Ag₂CuIn [P3m1, no. 156] by GGA-PBEsol → mean atomic volume 17.2 Å³/atom
dhcp Pd [P63/mmc], started as P63/mmc by SCAN → mean atomic volume 14.9 Å³/atom [experimental value: Pd (Fm-3m): volume = 14.71 Å³/atom (diffraction)]
zirconium nitride (ZrN) [P6₃/mmc, no. 194], -3% (0001) biaxial strain by PET-OMat-S (machine-learned potential) → mean atomic volume 11.6 Å³/atom [experimental value: unstrained ZrN (Fm-3m): volume = 11.99 Å³/atom (diffraction)]
Pd₂GeSi [Pmn2₁, no. 31], -2% (010) biaxial strain by PET-OMAD-S (machine-learned potential) → mean atomic volume 14.9 Å³/atom
alpha-quartz germanium dioxide, -2% (101̄0) biaxial strain by PET-OMat-S (machine-learned potential) → mean atomic volume 14.0 Å³/atom [experimental value: unstrained GeO2 (P3121): volume = 13.54 Å³/atom (298 K, diffraction)]
PtCo3Si4 [R3] by r²SCAN → mean atomic volume 11.5 Å³/atom
Pt₆SiGe₂ [P6̄, no. 174] by GGA-PBEsol → mean atomic volume 14.9 Å³/atom
GdWBC [Pnma] by PBE+U → mean atomic volume 14.5 Å³/atom
GeSi₅N₈ [Pm, no. 6], uniaxially strained by -1.2% along [001] by MACE-MPA-0 (machine-learned potential) → mean atomic volume 10.8 Å³/atom
Sr2TiNbO6 [P4/mmm], +1.6% biaxial strain in the (110) plane by WC → mean atomic volume 12.8 Å³/atom
Cu₄PtNi₂Al [R3̄m, no. 166] by MACE-MPA-0 (machine-learned potential) → mean atomic volume 12.4 Å³/atom
Ba₂LaNbO₆ [P4/mmm, no. 123] by GGA-PBEsol → mean atomic volume 16.4 Å³/atom [experimental value: Ba2LaNbO6 (C2/m): volume = 15.61 Å³/atom (300 K, diffraction)]